Q: What does PET-MAD-S 1.6 (machine-learned potential) give for the indium gallium selenide In<sub>3</sub>GaSe<sub>4</sub> (I-42m)?
A: The energy of formation is -0.57 eV per atom.

Task: estimate the LDA result for S (Pnnm).
Answer: volume 23.0 Å³ per atom
Measurements on it find a volume of 26.05 Å³/atom (diffraction).

Task: estimate the PBEsol result for Cs<sub>2</sub>Ge<sub>2</sub>Br<sub>3</sub>I<sub>3</sub> (Cm) (-3.6% equibiaxial strain in (001), other strain components zero).
Answer: mean distance to the nearest neighbour 2.908 Å and longest distance from I to its first shell of neighbours 2.792 Å

Q: What does PBE give for CdHfO<sub>3</sub> (cadmium hafnate) (Cm)?
A: The calculated band gap is 2.06 eV.

Task: estimate the PET-OMat-S (machine-learned potential) result for WSeO6 (P4/mmm).
Answer: lowest optical phonon at the zone centre (negative if imaginary) -282.5 cm⁻¹

Q: What does PBE give for rocksalt stannous selenide?
A: The bulk modulus is 48 GPa.
Experimentally, SnSe (GeS-type orthorhombic (Phase I), Pnma) has a bulk modulus of 39.8 GPa (powder, 300 K, EOS fit to synchrotron XRD P-V data).

Task: estimate the PBEsol result for the cadmium zinc oxide CdZn<sub>3</sub>O<sub>4</sub> (P-4m2).
Answer: volume 12.8 Å³ per atom

Q: What does PBE+U give for GdCo5As2P (Cmcm)?
A: The volume is 13.9 Å³ per atom.